Computed values

ZnHgSeTe (P3m1) by Stillinger-Weber (force field) => volume 28.2 Å³ per atom
vanadium diselenide, 2D slab, in the TaSe$_2$ lattice by GGA-PBE => mean distance to the nearest neighbour 2.527 Å, height between the outermost atoms 3.031 Å, mean distance from the V site to its 6 nearest neighbours 2.527 Å
ordered BaS$_{0.5}$Te$_{0.5}$ (R$\bar{3}$m), (0001) biaxial strain, ε = +0.75% by GGA-PBEsol => lowest optical phonon at the zone centre (negative if imaginary) 71.58 cm⁻¹, mean electronic relative permittivity 5.788, long-wavelength refractive index (mean over directions) 2.406
intermetallic AuAg (P$\bar{6}$m2) by LAK (remark: doubtful: it includes the strain energy of another functional's geometry) => energy relative to the CuPt type structure 4.48 meV/atom
WSeTe, 2D slab, under an in-plane biaxial strain of +2.4% by MACE-MPA-0 (machine-learned potential) (remark: without LO-TO splitting) => highest zone-center phonon frequency 253 cm⁻¹
intermetallic MnFeNi (I4mm) by GGA-PBEsol (remark: doubtful) => density of states within about 0.2 eV of the Fermi level 1.222 states/eV per atom, mean Fermi velocity 2.613 10⁵ m/s, spin polarisation near the Fermi level -17.01 %, largest spin moment on one atom 1.696 μB
MgZnSSe (P3m1), +2.4% biaxial strain in the (0001) plane, other dimensions held by GLLB-SC => mean electron effective mass 0.18 electron masses
calcite-type aluminum orthoborate by r²SCAN => density 3.606 g/cm³, mean distance to the nearest neighbour 1.488 Å, lattice constant a 4.465 Å, lattice constant c 13.73 Å, mean distance from the Al site to its 6 nearest neighbours 1.923 Å [measured: a = 4.464, c = 13.745 Å (diffraction)]
Mg3CdZn4O8 (Pm) by r²SCAN => volume 12.3 Å³ per atom
manganese aluminate spinel by PBEsol+U => mean electron effective mass 0.37 electron masses
TiSi (Cmmm), -1.6% biaxial strain in the (010) plane by GGA-PBEsol => density of states within about 0.2 eV of the Fermi level 0.571 states/eV per atom, energy relative to the unstrained cell 5.208 meV/atom, mean in-plane stress, positive in tension -3.566 GPa
strontium hafnium titanium oxide (Sr$_3$HfTi$_2$O$_9$) (P4/mmm), at 12 GPa by r²SCAN => volume 11.9 Å³ per atom
intermetallic Pd$_2$NiCd (Pmm2) by GGA-PBE => net magnetic moment 0.08 μB per atom
CuPt-ordered InAlP2 (R3m), +2.25% uniaxial strain along [11-20], other dimensions held by GGA-PBE => energy relative to the unstrained cell 4.532 meV/atom, uniaxial stress, positive in tension 2.707 GPa
Sn5Ge2Si5 (P3m1) by GGA-PBEsol => density of states within about 0.4 eV of the Fermi level 0.171 states/eV per atom
ordered Sn$_{1.5}$Ge$_{1.5}$As$_4$ (R3) by SevenNet-l3i5 (machine-learned potential) => volume 26.6 Å³ per atom